| compound | symmetry | system | theory | remark | result | measured |
|---|---|---|---|---|---|---|
| ScGa3Al2As6 | P3m1 | - | DFT-r2SCAN | - | electron band mass 0.59 mₑ | - |
| ordered Zn2Ge0.5Si0.5O4 | I-4 | - | SevenNet-0 (machine-learned potential) | - | minimum optical phonon frequency ω_min at the Γ point (imaginary modes negative) 93.85 cm-1 | - |
| Cu | - | +1.6% axial strain along [110] at fixed cross-section | DFT-r2SCAN | - | density of states within about 0.2 eV of the Fermi energy 0.285 states/eV per atom; average Fermi velocity 11.48 10⁵ m/s; energy difference ΔE with respect to the unstrained lattice 1.266 meV/atom; σ (uniaxial, tension positive) 3.663 GPa | - |
| ordered Rb0.5Li0.5H | P4/mmm | - | PET-OMAD-S (machine-learned potential) | - | minimum optical phonon frequency ω_min at the Γ point (imaginary modes negative) -532.8 cm-1 | - |
| AlB2 | P6/mmm | - | DFT-PBEsol | - | unit-cell edge length a 2.999 Å; c-axis lattice parameter 3.259 Å; theoretical density 3.179 g/cm^3; mean NN distance 1.947 Å | a = 3, c = 3.24 Å (hexagonal), density 3.19 g/cm³ (hexagonal, X-ray) |
| cubic perovskite HfPbO3 | - | - | HSE06@PBE | - | theoretical E_g^dir 3.520 eV | HfPbO3 (perovskite, Pbam): band gap 3.4 eV (optical measurement) |
| cobalt platinum silicide Co2PtSi6 | I4/mmm | - | DFT-r2SCAN | - | density of states within about 0.2 eV of the Fermi energy 0.263 states/eV per atom | - |
| hafnium niobium oxide HfNb2O6 | I4/mmm | - | DFT (LDA) | - | density of states within about 0.2 eV of the Fermi energy 0.901 states/eV per atom | - |
| ordered Ga0.875Al0.125P0.375As0.625 | Cm | - | PET-OMAD-S (machine-learned potential) | without LO-TO splitting | top zone-centre optical mode 406 cm-1 | - |
| magnesium hafnium oxide MgHf2O5 | Cmcm | uniaxially strained by +1.5% along [001] | PET-OMat-S (machine-learned potential) | - | energy difference ΔE with respect to the unstrained lattice 1.938 meV/atom; σ (uniaxial, tension positive) 3.051 GPa | - |
| titanium niobium oxide TiNbO4 | P-4m2 | - | SevenNet-l3i5 (machine-learned potential) | - | volume 10.6 Å3/atom | - |
| thortveitite-type Mg2As2O7 | C2/m | (010)-plane biaxial strain: +3% | DFT-PBE | without LO-TO splitting | top zone-centre optical mode 889 cm-1 | unstrained Mg2As2O7 (C2/m): highest zone-centre phonon 1006 cm⁻¹ (powder, highest infrared absorption maximum) |